compound, space group, system, theory, remark, result, expt.
Mn2P2S3Se3, R3, -, r2SCAN+rVV10, -, net magnetic moment 0.00 μB per atom, -
In3N2As, Imm2, -, MACE-MPA-0 (machine-learned potential), -, formation energy 0.05 eV per atom, -
PbCsBrCl2, P4/mmm, -, PET-MAD-S 1.6 (machine-learned potential), -, volume 38.3 Å³ per atom, -
GaLi3N2, I41/amd, -, GGA-PBEsol, -, volume 11.3 Å³ per atom, GaLi3N2 (Ia-3): volume = 9.20 Å³/atom (diffraction)
NaSnSb, P4/nmm, -, GGA-PBE, -, volume 34.4 Å³ per atom, -
Sn6As3I2Cl, C2/m, under 1.5 GPa pressure, GGA-PBE, -, longest distance from As to its first shell of neighbours 2.941 Å; change in volume -3.752 %, -
LaLuTe6, -, two-dimensional crystal, GGA-PBEsol, -, density of states within about 0.2 eV of the Fermi level 0.249 states/eV per atom, -
Ni3RuSi8, C2/m, -, PET-OMat-S (machine-learned potential), -, bulk modulus 158 GPa, -
ordered W0.25Mo0.75S1.5Se0.5, Cm, under 4 GPa pressure, r2SCAN+D3(BJ), -, lattice constant a 24.60 Å; lattice constant b 3.168 Å; lattice constant c 5.483 Å; density 6.544 g/cm³; mean distance to the nearest neighbour 2.407 Å; shortest distance from Se to its first shell of neighbours 2.505 Å, -
Sn2SSe3, P3m1, -1.5% biaxial strain in the (0001) plane, PBE+D3(BJ), doubtful, hole mass (harmonic mean over directions) 0.508 m_e, -
ordered Ba4PbAs0.5P0.5, Amm2, -, rSCAN, doubtful: it includes the strain energy of another functional's geometry, formation energy -0.72 eV per atom, -
Gd2Ru2O7, I41/amd, -, PBE+U, -, volume 12.4 Å³ per atom, -
ordered In0.5Ga0.5P0.5As0.5, R3m, +0.75% isotropic strain within the (0001) plane, PET-MAD-S 1.6 (machine-learned potential), -, volume 24.5 Å³ per atom, -
ordered Cd0.5Zn0.5S, I-42d, -, MACE-MPA-0 (machine-learned potential), -, shear modulus (Hill average) 23.32 GPa; Young's modulus (Hill average) 61.86 GPa; elastic constant C11 78.80 GPa; elastic constant C12 50.82 GPa; elastic constant C13 50.19 GPa; elastic constant C33 74.65 GPa, -
GeSn5N8, Pm, -, GGA-PBE, doubtful: the gap is so narrow that the bands may be inverted, hole mass (harmonic mean over directions) 2.609 m_e, -
MnHgSe2, P3m1, -, GGA-PBE, -, volume 28.1 Å³ per atom, -